Computed values

| crystal | symmetry | system | theory | average volume per atom [Å³/atom] | measured |
|---|---|---|---|---|---|
| CrSi | P213 | - | MACE-MPA-0 (machine-learned potential) | 12.5 | volume 12.33 Å³/atom (diffraction) |
| tetragonal CaSn2Sb | P4/mmm | -1.5% biaxial strain in the (001) plane | HSE06 | 26.7 | - |